Calculated properties

Task: estimate the B3LYP result for Al$_2$GaN$_3$ [Imm2, #44].
Answer: calculated lowest direct band-gap energy E$_{dir}$ 5.110 eV and median optical transition energy 10.35 eV
When Al2GaN3 (alloy, P63mc) is measured, the band gap is 4.87 eV (film, optical transmittance and reflectance).

Task: estimate the r2SCAN result for plutonium trichloride [P6$_3$/mmc, #194].
Answer: atomic volume 23.3 Å³ per atom
As measured, PuCl3 (P63/m) has a volume of 24.99 Å³/atom (diffraction).

Task: estimate the MS1 result for LiFeI4 [P2/m] (spins alternating (010) planes).
Answer: maximum spin magnetic moment on a single atom 3.760 μB

Task: estimate the optB88-vdW result for ZrTa2C3 [I4/mmm] (-1.2% uniaxial strain along [100]).
Answer: DOS near E$_F$ (about ±0.2 eV) 0.303 states/eV per atom

Q: What does WC give for Rb2TaNbO6 [Imm2]?
A: The electron effective mass is 0.56 m0.

Task: estimate the LAK result for MoTaAsSb [Imm2, #44] (remark: doubtful: it includes the strain energy of another functional's geometry).
Answer: formation energy per atom 0.02 eV per atom

Q: What does MACE-MPA-0 (machine-learned potential) give for NbWTiC$_3$ [P3m1, #156]?
A: The incompressibility is 324 GPa.

Q: What does PET-OMAD-S (machine-learned potential) give for Ge$_2$SnSSe$_2$ [C2, #5] (C2 site ordering, fraction of unlike pairs = 50%)?
A: The formation energy per atom is -0.30 eV per atom.

Q: What does revTPSS give for TiAg$_3$F$_7$ [R3m, #160]?
A: The median optical transition energy is 6.719 eV.

Q: What does SevenNet-l3i5 (machine-learned potential) give for silver antimony telluride [R$\bar{3}$m, #166]?
A: The G$_{Hill}$ is 17.87 GPa, the Young's modulus E in the Hill approximation is 47.69 GPa, the ΔE relative to Amm2 is -89.68 meV/atom, the Poisson's ratio from the Hill-averaged bulk and shear moduli is 0.334, the longitudinal sound velocity v$_l$ (polycrystalline) is 3.202 km/s and the speed of sound (shear waves, polycrystal) is 1.597 km/s.
Measurements on AgSbTe2 (alloy, Fm-3m) find a longitudinal speed of sound of 2.758 km/s (97% dense, ultrasonic pulse-echo) and a transverse speed of sound of 1.629 km/s (97% dense, ultrasonic pulse-echo).

Task: estimate the HSE06+D3 result for C$_{10}$H$_4$Cl$_2$N$_4$S$_4$ [P2$_1$/c, #14].
Answer: lattice parameter a 3.997 Å, unit-cell parameter b 23.99 Å, c lattice constant 8.320 Å, calculated density 1.781 g cm⁻³, average nearest-neighbour interatomic distance 1.325 Å and angle β between the conventional lattice vectors a and c 117.5 °

Q: What does AM05 give for AlCuNiMo [P4mm, #99] (biaxial ε$_∥$ = +2%, (100) plane)?
A: The DOS near E$_F$ (about ±0.2 eV) is 0.519 states/eV per atom, the average Fermi velocity is 4.723 10⁵ m/s, the strain energy is 8.964 meV/atom and the average in-plane stress (tensile positive) is 5.684 GPa.